{"formula": "InTe", "case": "2D slab, biaxial in-plane strain ε = +2%", "xc": "DFT-LDA", "directionally averaged hole effective mass (harmonic mean) [mₑ]": 2.523, "strain energy per atom [meV per atom]": 5.930, "mean in-plane stress (σxx + σyy)/2 (negative in compression) [N/m]": 1.159}
{"formula": "KBBF (KBe2BO3F2)", "lab value": "volume 11.78 Å³/atom (diffraction)", "xc": "SevenNet-l3i5 (machine-learned potential)", "mean atomic volume [Å^3/atom]": 12.4}
{"formula": "Pb3Zn3S2Se4", "sg": "P4mm", "xc": "DFT (PBE)", "heat of formation [eV/atom]": -0.39}
{"formula": "CdZnS2", "sg": "Ima2", "xc": "Stillinger-Weber (force field)", "energy per atom referenced to the P-4m2 atomic arrangement [meV per atom]": 4.357}
{"formula": "cubic Sr2NiMoO6", "case": "shear strain of +1.5% between the [001] and [110] directions", "xc": "PET-OMat-S (machine-learned potential)", "strain energy per atom [meV per atom]": -5.980, "σ_shear [GPa]": 1.200}
{"formula": "Ba3MgP2O", "sg": "P4/mmm", "case": "on the lattice of Ba3CdP2O", "xc": "DFT (PBE)", "avg. NN distance rNN [angstrom]": 2.565, "mean distance d_avg of the 2 nearest atoms from the Mg site [angstrom]": 2.380}
{"formula": "ZnHfO3", "sg": "R3c", "case": "(11-20)-plane biaxial strain: -2%", "xc": "DFT (PBE)", "calculated Eg [eV]": 3.47}
{"formula": "WPI", "sg": "P-6m2", "xc": "PBE+D3(BJ)", "heat of formation [eV/atom]": 0.21}
{"formula": "CdS", "sg": "P63mc", "case": "at the lattice parameters of CdSe", "xc": "MACE-MPA-0+D3(BJ) (machine-learned potential)", "lowest ω_opt(Γ) (< 0 if imaginary) [1/cm]": 44.24}
{"formula": "ordered WS1.5Te0.5", "sg": "Pmc21", "case": "uniaxial [100] strain of -1.2%", "xc": "DFT (PBE)", "calculated Eg [eV]": 0.77}
{"formula": "Lu2YN3", "sg": "Immm", "xc": "DFT (PBE)", "remark": "doubtful: the gap is so narrow that the bands may be inverted", "electron effective mass m* [mₑ]": 0.16}
{"formula": "Sn2SeTe", "sg": "Amm2", "case": "-1.5% biaxial strain in the (001) plane", "xc": "rev-vdW-DF2", "cell length a [angstrom]": 4.379, "unit cell dimension b [angstrom]": 4.327, "unit-cell parameter c [angstrom]": 12.13, "mass density [g/cc]": 6.417, "avg. NN distance rNN [angstrom]": 2.853, "shortest bond length from Te to its first coordination sphere [angstrom]": 2.971}
{"formula": "rutile TiO2", "case": "(001)-plane biaxial strain: +1%", "xc": "Buckingham (force field)", "strain energy per atom [meV per atom]": 2.800, "average in-plane stress (σxx + σyy)/2 (tensile > 0) [GPa]": 4.370}
{"formula": "NaC", "sg": "I41/acd", "case": "(001)-plane biaxial strain: +2.25%", "lab value": "unstrained NaC (I41/acd): density 1.575 g/cm³ (288 K); unstrained NaC (tetragonal, I41/acd): a = 6.756, c = 12.688 Å", "xc": "DFT (PBE)", "cell length a [angstrom]": 6.934, "unit-cell parameter c [angstrom]": 12.47, "mass density [g/cc]": 1.550, "avg. NN distance rNN [angstrom]": 1.954, "shortest bond length from C to its first coordination sphere [angstrom]": 1.265, "longest C bond length in the first coordination shell [angstrom]": 1.265}
{"formula": "PtAu", "sg": "P-6m2", "case": "(0001)-plane biaxial strain: +0.75%", "xc": "revPBE", "mean atomic volume [Å^3/atom]": 17.3}
{"formula": "CdMn5Se6", "sg": "C2/m", "xc": "MACE-MPA-0 (machine-learned potential)", "remark": "not the ground state", "B0 [GPa]": 59}
{"formula": "Cd2MnS3", "sg": "Imm2", "case": "uniaxial [010] strain of +0.75%", "xc": "DFT (PBEsol)", "longest S bond length in the first coordination shell [angstrom]": 2.523, "average Poisson strain [%]": -0.281}
{"formula": "cubic elpasolite K2NaCrF6", "lab value": "volume 14.17 Å³/atom (293 K, diffraction)", "xc": "PBE+U", "mean atomic volume [Å^3/atom]": 15.0}
{"formula": "WMoS4", "case": "sheet", "xc": "DFT (PBE)", "avg. NN distance rNN [angstrom]": 2.414, "vertical height h between the lowest and highest atoms [angstrom]": 3.135, "cell length a [angstrom]": 3.185, "unit cell dimension b [angstrom]": 5.518, "mean distance d_avg of the 3 nearest atoms from the S site [angstrom]": 2.417}
{"formula": "Hg8S5Se3", "sg": "P3m1", "xc": "DFT (PBEsol)", "mean atomic volume [Å^3/atom]": 26.8}
{"formula": "CuCoOSe", "sg": "R3m", "xc": "DFT (PBE)", "electron effective mass m* [mₑ]": 0.51}
{"formula": "Ru2CoNi", "sg": "P3m1", "xc": "PET-OMat-S (machine-learned potential)", "mean atomic volume [Å^3/atom]": 12.5}
{"formula": "chalcopyrite ZnGeAs2", "sg": "I-42d", "xc": "r2SCAN meta-GGA", "electron effective mass m* [mₑ]": 0.04}
{"formula": "GaAlO3", "sg": "R-3", "xc": "r2SCAN+D4", "lowest ω_opt(Γ) (< 0 if imaginary) [1/cm]": 185.9}
{"formula": "Si3N4", "sg": "Fd-3m", "case": "on the lattice of Ge3N4", "xc": "DFT (PBE)", "avg. NN distance rNN [angstrom]": 1.952, "average Si-site bond length (first coordination sphere) [angstrom]": 1.987}
{"formula": "WReS4", "sg": "Pm", "xc": "optB88-vdW", "calculated Eg [eV]": 0.00}
{"formula": "ordered ZnS0.5Se0.5", "sg": "P-4m2", "xc": "WC", "mean atomic volume [Å^3/atom]": 20.7}
{"formula": "MnFe2Pt", "sg": "Pmm2", "case": "uniaxial [010] strain of +1.5%", "xc": "revTPSS", "magnetic moment per atom [μB per atom]": 2.38}
{"formula": "1T-HfSe2", "sg": "P-3m1", "lab value": "band gap 1.1 eV", "xc": "HSE06@PBE", "calculated Eg [eV]": 1.04}
{"formula": "PbZnS2", "sg": "I4/mcm", "xc": "DFT-LDA", "mean atomic volume [Å^3/atom]": 19.9}
{"formula": "MgZnO2", "sg": "P3m1", "xc": "DFT (PBE)", "remark": "doubtful: it includes the strain energy of another functional's geometry", "energy per atom referenced to the Pmm2 structure [meV per atom]": -42.57}
{"formula": "TaRu3", "sg": "P63/mmc", "xc": "PET-OMat-S (machine-learned potential)", "mean atomic volume [Å^3/atom]": 14.8}